Crystal & Space group & System & Method & Remark & Result & expt. \\
\hline
Sr2HfTiO6 & #123 & +3% (110) biaxial strain & GGA-PBEsol & - & average electron effective mass 0.68 mₑ & - \\
ScNbH2 & #47 & under uniaxial strain of +0.8% in the [100] direction & RPBE & - & calculated electronic band gap 0.0 eV & - \\
Hf3NbO8 & #65 & - & r²SCAN & - & ΔE_f -3.5 eV atom⁻¹ & - \\
SnGeSe4 & #65 & - & r²SCAN & - & density of states within about 0.2 eV of the Fermi energy 0.276 states/eV per atom & - \\
Ca3WO6 & #14 & +1.6% (001) biaxial strain & HSE06@PBE & - & calculated electronic band gap 4.9 eV & unstrained Ca3WO6 (P21/c): band gap = 3.6 eV (powder, diffuse reflectance) \\
spinel ZnIn2O4 & - & +2.4% [001] uniaxial strain, lateral dimensions fixed & WC & - & strain energy 4.676 meV per atom; axial stress under uniaxial loading (tensile positive) 4.803 GPa & - \\
Li3SbTe4 & #221 & - & LAK & - & density of states within about 0.2 eV of the Fermi energy 0.562 states/eV per atom & - \\
Ag2Pb & #191 & - & PBE+D3(BJ) & - & ΔE_f 0.2 eV atom⁻¹ & - \\
Zn2AsI & P3m1 & - & GW (G0W0@PBE) & - & calculated electronic band gap 1.0 eV & - \\
Cd2CrO4 & #69 & - & GGA-PBEsol & not the ground state & magnetization M 0.0 μB per atom & - \\
ScInYGaN4 & #10 & under uniaxial strain of +0.8% in the [100] direction & PET-MAD-S 1.6 (machine-learned potential) & - & average volume per atom 12 A^3/atom & - \\
wurtzite LiBr & #186 & - & MS2 & - & average volume per atom 25 A^3/atom & LiBr (Fm-3m): volume = 20.81 Å³/atom (diffraction) \\
cubic perovskite CaSnO3 & - & - & PET-OMat-S (machine-learned potential) & - & average volume per atom 13 A^3/atom & volume = 10.97 Å³/atom (diffraction) \\
GaN & #194 & at p = 1.5 GPa & GW (G0W0@PBE) & - & calculated electronic band gap 2.0 eV & GaN (P63mc) at ambient pressure: band gap = 3.3 eV (298 K) \\
HfTiSi2 & #31 & - & SevenNet-0 (machine-learned potential) & - & average volume per atom 16 A^3/atom & - \\
PbGeAs2 & #160 & - & PBE+D3(BJ) & - & mass density 5.946 g/cm³; mean distance to the closest neighbouring atom 2.528 Å; lattice parameter a 3.978 Å; c 26.27 Å; average Ge-site bond length (4 nearest neighbors) 2.506 Å & - \\
LaAlO3 & #156 & - & GGA-PBEsol & - & min. optical phonon freq. at Γ (imag. as negative) 109.5 cm⁻¹; mean clamped-ion dielectric constant 4.673; orientationally averaged refractive index in the long-wavelength limit 2.162; n_e − n_o -0.111 & LaAlO3 (R-3c): refractive index = 2 (at 1240 nm, spectroscopic ellipsometry); LaAlO3 (phase not stated): electronic permittivity = 4 \\
Hf4ZnSn & C2/m & +1.5% biaxial strain in the (001) plane & PET-OMat-S (machine-learned potential) & - & average volume per atom 21 A^3/atom & - \\
ZrHfO4 & P4/mmm & - & HSEsol & - & calculated E_g (direct) 4.973 eV & - \\
Al2SeS & - & free-standing 2D crystal, +1.5% in-plane biaxial strain & r²SCAN+D4 & doubtful & average electron effective mass 0.52 mₑ & - \\
MgZnO2 & Pmc21 & +3% uniaxial strain along [100], other dimensions held & r²SCAN & - & min. optical phonon freq. at Γ (imag. as negative) 105.3 cm⁻¹; mean clamped-ion dielectric constant 3.424; orientationally averaged refractive index in the long-wavelength limit 1.850 & - \\
Li2VSe2 & #23 & - & GGA-PBEsol & - & magnetization M 0.5 μB per atom & - \\
ZnIn2S4 & I-4 & - & SevenNet-l3i5 (machine-learned potential) & - & ΔE_f -0.6 eV atom⁻¹ & - \\
HfTi3O8 & #8 & - & GGA-PBEsol & - & distance from titanium to the closest atom in its first coordination shell 1.737 Å; longest center-to-vertex distance in the Ti coordination polyhedron 2.259 Å & - \\
PtNiS2 & R3m & - & PBE+D3(BJ) & - & mass density 8.359 g/cm³; mean distance to the closest neighbouring atom 2.237 Å; lattice parameter a 3.476 Å; c 18.11 Å; average S-site bond length (3 nearest neighbors) 2.237 Å & - \\
Li16Nb2N8O & R-3 & +0.8% biaxial strain in the (0001) plane & GGA-PBE & - & average electron effective mass 1.02 mₑ & - \\
Ga2NP & P-6m2 & - & DFT-LDA & - & density of states within about 0.2 eV of the Fermi energy 0.059 states/eV per atom & - \\
CuBiOTe & P4/nmm & +1% biaxial strain in the (001) plane & r²SCAN & - & average volume per atom 20 A^3/atom & - \\
Sr2GeMnO6 & P-3m1 & at 3 GPa & GGA-PBEsol & not the ground state & directionally averaged hole effective mass (harmonic mean) 2.708 mₑ; largest on-site spin moment 2.355 μ_B & - \\
TlLi2CuO2 & I4mm & - & MS2 & doubtful: it includes the strain energy of another functional's geometry & ΔE_f -1.1 eV atom⁻¹ & - \\
Li2SO4 & #63 & - & GGA-PBE & doubtful: it includes the strain energy of another functional's geometry & ΔE_f -1.9 eV atom⁻¹ & Li2SO4 (P21/c): formation enthalpy = -1434.4 kJ/mol (298 K) \\
H3Cu2O3Cl & #166 & - & r²SCAN & - & density of states within about 0.4 eV of the Fermi energy 0.415 states/eV per atom & - \\